DFT results

DFT-r2SCAN run on PdF3 [P321] finished: maximum atomic magnetic moment μ_max = 1.24 Bohr magnetons, magnetization = 0.07 T, magnitude of the spin polarization at the Fermi level = 100 %, E(lowest non-FM order) − E(FM) = 78 meV per magnetic atom [lab value: PdF3 (LiSbF6 type, R-3): saturation moment per atom = 0.225 μB (4.2 K, magnetization vs 1/H); PdF3 (R-3): ordered moment = 1.75 μB (powder, for Pd, neutron diffraction)]
r2SCAN+rVV10 run on Ni3Zn [Pm-3m] finished: maximum atomic magnetic moment μ_max = 0.54 Bohr magnetons, magnetization = 0.39 T, magnitude of the spin polarization at the Fermi level = 56 %, E(lowest non-FM order) − E(FM) = 48 meV per magnetic atom
DFT-r2SCAN run on ordered Mg0.75Zn0.25S [P-43m] finished: average volume per atom = 22 Å3/atom
DFT-HSE06 run on Ba2Hf3O8 [C2/m] finished: computed VBM–CBM gap = 5.7 eV
DFT-r2SCAN run on Fe11Si5 (210) surface [Pm-3m] finished: surface energy per unit area = 2.1 J/m2
DFT-r2SCAN run on Sr32V7WN32 [P1] finished: density ρ = 4.66 g/cm³, formation energy with respect to competing phases = 23 meV/atom, cohesion energy = 4.59 eV atom⁻¹
DFT-r2SCAN run on Li2GeS3 [Cmc21] finished: r2SCAN electronic dielectric constant = 4.37
DFT-r2SCAN run on Np2Ru3Ge [R-3m] finished: maximum atomic magnetic moment μ_max = 3.48 Bohr magnetons, magnetization = 0.69 T, magnitude of the spin polarization at the Fermi level = 45 %, E(lowest non-FM order) − E(FM) = 104 meV per magnetic atom
DFT-r2SCAN run on Sc5Hf5Si6 [Amm2] finished: bulk modulus = 121 GPa
DFT-r2SCAN run on Hf4GaC2 (130) surface [Cmcm] finished: surface energy per unit area = 1.9 J/m2
DFT-r2SCAN run on Y2Mn2O7 [Fd-3m], (211) surface finished: surface energy per unit area = 1.9 J/m2
r2SCAN, against HSE06's band edges run on CdZnGe2P4 [I-4], P_i finished: donor ionization energy ΔE_D from the conduction band edge = 0.74 eV, acceptor level position above E_v = 1.14 eV, energy separation between the deepest defect level and the nearest band edge = 0.74 eV